[PBEsol] orthorhombic Ag3PS4 [Pmn21, #31], biaxially strained by +2.4% in the (001) plane: calculated band gap = 1.03 eV [experiment: unstrained Ag3PS4 (Pmn21): band gap = 2.43 eV (powder, diffuse reflectance)]
[mBJ] trigonal Zn2Cd2S3Se [P3m1, #156], +0.5% strain applied along the [0001] axis: calculated band gap = 2.60 eV
[r²SCAN] rhombohedral ZrTaSi2 [R-3m, #166], biaxially strained by +2% in the (0001) plane: calculated band gap = 0.00 eV
[HSE06@PBE] monoclinic AlGaO3 [P21, #4], +1.5% strain applied along the [100] axis: calculated band gap = 5.12 eV [experiment: AlGaO3 (alloy, R-3c): band gap = 6.45 eV (film, XPS energy-loss onset)]
[r²SCAN] Hf4Co7Ge6 [Im-3m], -1.2% biaxial strain in the (110) plane: calculated band gap = 0.00 eV
[HSE06] HfTi3AlN3 [P-3m1]: calculated band gap = 0.00 eV
[HSE06] BeSrF4 [Pmmn]: calculated band gap = 9.52 eV
[GW (G0W0@PBE)] tetragonal SnSi4Ge5 [I-4, #82]: calculated band gap = 0.91 eV
[PBEsol+D3(BJ)] trigonal MgBaK2P2O8 [P-3m1, #164], biaxially strained by -1.5% in the (0001) plane: calculated band gap = 5.59 eV
[r²SCAN] MnPS3, atomically thin sheet, biaxial strain ε_∥ = +1.5%: calculated band gap = 0.95 eV
[PBE0@PBE] rhombohedral AlGa5P6 [R3, #146]: calculated band gap = 2.80 eV
[PW91] rhombohedral VLi8O6 [R-3, #148], biaxially strained by +0.75% in the (0001) plane: calculated band gap = 0.00 eV
[BLYP] rhombohedral HgSrBr3 [R3c, #161]: calculated band gap = 0.00 eV
[HSE06+D3(BJ)-ATM] monoclinic Al3GaN4 [Pm, #6], sheared by +2.4% between the [100] and [010] axes: calculated band gap = 4.86 eV [experiment: Al0.75Ga0.25N (alloy, wurtzite, P63mc): band gap = 5.25 eV (film, 300 K, deep-UV photoluminescence)]
[HSE06@PBE] cubic PbHfO3 [Pm-3m], at 2 GPa: calculated band gap = 3.52 eV [experiment: PbHfO3 (perovskite, Pbam) at ambient pressure: band gap = 3.4 eV (optical measurement)]
[PBE] orthorhombic Si2GeO6 [C222, #21], -2.4% biaxial strain parallel to (001), zero out-of-plane strain: calculated band gap = 4.70 eV
[HSE06] KSr2AsBr2 [P-6m2]: calculated band gap = 1.07 eV
[PBE] tetragonal SnPbSr6O2 [P4/mmm, #123], +1% strain applied along the [100] axis: calculated band gap = 0.00 eV
[HSE06] tetragonal TiHfSrBaO6 [P4/nmm, #129], biaxially strained by -1.5% in the (001) plane: calculated band gap = 3.35 eV
[r²SCAN] tetragonal Pd2LaP2 [I4/mmm, #139], biaxially strained by +2.4% in the (001) plane: calculated band gap = 0.00 eV
[HSE06+D3(BJ)] hexagonal Ga2InAs3 [P63mc, #186], same cell size and shape as InGa2Sb3: calculated band gap = 0.00 eV
[PBEsol] rhombohedral SnTiZn2O6 [R3, #146]: calculated band gap = 2.65 eV
[PBE+D3] hexagonal BiLi3 [P63/mmc, #194], -0.8% strain applied along the [0001] axis: calculated band gap = 0.43 eV [experiment: unstrained BiLi3 (Fm-3m): band gap = 0.7 eV (thermal gap)]
[PBEsol0] hawleyite (CdS), +1.5% biaxial strain parallel to (111), zero out-of-plane strain: calculated band gap = 2.57 eV [experiment: unstrained CdS (sphalerite, F-43m): band gap = 2.42 eV (298 K)]
[PW91] rhombohedral NiAgSbBr [R3m, #160], under 4.5 GPa: calculated band gap = 0.00 eV
[HSE06] tetragonal Hf2CN [P4/mmm, #123]: calculated band gap = 0.00 eV
[PBEsol] hexagonal Co4YB [P6/mmm, #191], ferromagnetically ordered: calculated band gap = 0.00 eV
[LDA] orthorhombic Cd2Na2CTe [Pmm2, #25], same cell size and shape as Na2Zn2CTe: calculated band gap = 0.00 eV
[PBE] tetragonal Ta2ZrN3 [I4/mmm, #139]: calculated band gap = 0.00 eV
[GW (G0W0@PBE)] monoclinic RuOsAs4 [P2/m, #10], -1.5% strain applied along the [001] axis: calculated band gap = 0.88 eV
[GW (G0W0@PBE)] AlInGa2O6 [P-3m1], +1.5% biaxial strain in the (10-10) plane: calculated band gap = 3.36 eV
[LDA] trigonal InY2N3 [P-3m1, #164]: calculated band gap = 0.55 eV